{"compound": "D03 Fe3Ga", "system": "pressurized to 6 GPa", "method": "PBEsol", "mean atomic volume [Å3/atom]": 11, "experiment": "Fe3Ga (Pm-3m) at ambient pressure: volume = 12.45 Å³/atom (diffraction)"}
{"compound": "Ga2Y3N5", "space_group": "R3m", "method": "r2SCAN", "mean atomic volume [Å3/atom]": 16}